Simulation summary

| Crystal | Space group | Case | Method | Remark | Result | lab value |
|---|---|---|---|---|---|---|
| AsO8SbV2 | #3 | - | LDA | - | calculated band-gap energy 2.28 eV | - |
| AsBiCa2Cu2 | #38 | - | optB88-vdW | - | D(E) averaged from about 0.4 eV below to about 0.4 eV above EF 0.167 states/eV per atom | - |
| CaPdSn intermetallic | #129 | - | r²SCAN | - | min. optical phonon freq. at Γ (imag. as negative) 42.86 cm^-1 | - |
| SnSi6C2Ge5 | R3m | - | optB88-vdW | doubtful: it includes the strain energy of another functional's geometry | formation enthalpy 0.27 eV atom⁻¹ | - |
| SrPdCd4 intermetallic | #187 | on the lattice of SrPdAg4 | GGA-PBEsol | - | ρab (phonon-limited, 300 K) 16.44 uOhm cm; 300 K lattice-scattering resistivity along c 11.42 uOhm cm; λe-ph 0.474; electron mean free path λ (300 K) 8.492 nm | - |
| MoNi intermetallic | #129 | on the lattice of TaNi | HSE | - | calculated band-gap energy 0.00 eV | - |
| indium gallium aluminum phosphide (In2GaAlP4) | #121 | - | PET-MAD-S 1.6 (machine-learned potential) | - | mean κ_lat (T = 300 K) 33.59 W m⁻¹ K⁻¹; κph(300 K) perpendicular to the c axis 35.25 W m⁻¹ K⁻¹; c-axis lattice thermal conductivity at room temperature 30.27 W m⁻¹ K⁻¹; mean phonon thermal conductivity κph at room temperature, excluding phonon-isotope scattering 33.96 W m⁻¹ K⁻¹ | - |
| titanium iridium silicide (TiIrSi) | #189 | - | HSE | doubtful: it includes the strain energy of another functional's geometry | formation enthalpy -1.13 eV atom⁻¹ | - |
| TiNbVBi intermetallic | #139 | - | HSE | - | D(E) averaged from about 0.2 eV below to about 0.2 eV above EF 0.442 states/eV per atom | - |
| Ru7Cu intermetallic | #225 | - | OFR2 | doubtful | D(E) averaged from about 0.2 eV below to about 0.2 eV above EF 1.360 states/eV per atom | - |
| calcium aluminum oxide (CaAl2O4) | #182 | - | GGA-PBEsol | - | cell volume per atom 13.3 Å3/atom | CaAl2O4 (P21/c): volume = 12.76 Å³/atom (diffraction) |
| AlBAs2 | P-4m2 | +0.5% biaxial strain in the (001) plane | RS-DDH | - | calculated Eg (direct) 1.267 eV | - |